Calculations on LaGaSe2 (Pmc21) with r²SCAN yield a conduction-band effective mass of 0.57 m_0.
Calculations on ZrAgAl (P63/mmc, no. 194) with r²SCAN yield a lattice parameter a of 4.536 Å, a lattice parameter c of 6.272 Å, a mass density of 6.718 g/cm3, a ⟨d_NN⟩ of 2.763 Å and a minimum nearest-neighbour distance of 2.619 Å.
Calculations on a neutral V-on-Ta antisite (site 1 of 2) in VTa2NbC4 (I-4m2) (32-atom cell) with LDA yield a density of states within about 0.4 eV of the Fermi energy of 0.430 states/eV per atom.
Calculations on a nanosheet of ordered WS1.5Te0.5 (P2/m, no. 10) (number of layers: 2) with HISS yield a conduction-band effective mass of 0.53 m_0.
With r²SCAN, we obtain for the Hf2CuGe2(001) surface (C2/m, no. 12) (8.6 Å slab) a ⟨d_NN⟩ of 2.546 Å, a z_max − z_min of the slab's atomic positions of 6.959 Å and a minimum nearest-neighbour distance of 2.366 Å.
Calculations on O_{N} (site 4 of 5) in ordered Sc0.2Al0.8N (Cm, no. 8) (site fraction 1/15) with HSE yield a calculated widest gap in the density of states around E_F of 3.963 eV and a calculated E_LUMO − E_HOMO of 0.000 eV. As measured, Sc0.2Al0.8N (wurtzite, P63mc) has a band gap of 5.4 eV (film, optical absorption).
Calculations on the Fe4Pt3Ni(110) surface (P4/mmm, no. 123) (7.5 Å slab) with HSE (remark: doubtful: the cells may be in different spin or electronic states, so their differences needn't come from the stated change) yield a work function of 4.67 eV.
With LDA, we obtain for MgGa2Se2Te2 (C2, no. 5) a hole effective mass (harmonic mean over directions) of 0.250 m_0.
Calculations on the (010) surface of Ba2Bi2O2Te3 (C2/m) (6.5 Å film) with r²SCAN (remark: doubtful) yield a work function of 4.08 eV.
With HISS, we obtain for neutral Y_{Au} (next to 3 Au, 5 Ga and 2 Y) in YAu3Ga2 (P-1, no. 2) (cell size N_atoms = 24) a density of states within about 0.4 eV of the Fermi energy of 0.294 states/eV per atom.
With rev-vdW-DF2, we obtain for TiPtSeSTe2 (P1, no. 1) (remark: doubtful: it relaxed to a cell whose proportions differ from the given one's by over 8%) an E_f of -0.71 eV atom⁻¹.
With AM05, we obtain for Ni_{Ti} in NiAs-type TiSe (site fraction 1/18) a density of states within about 0.4 eV of the Fermi energy of 0.777 states/eV per atom.
With HSE, we obtain for the Ta3Mo(010) surface (P21/m, no. 11) (4.6 Å slab) a calculated energy gap of 0.00 eV.
Calculations on the ScHfZnIn(110) surface (P4mm, no. 99) (8.9 Å slab) with r²SCAN yield a specific surface energy of 1.36 J m-2.
With HISS, we obtain for the SrZnSb2(100) surface (I4/mmm, no. 139) (8.7 Å slab) a calculated lowest direct bandgap of 0.326 eV.
Calculations on In8GaBi2 (Immm, no. 71) with HSE (remark: doubtful: it includes the strain energy of another functional's geometry) yield an E_f of 0.04 eV atom⁻¹.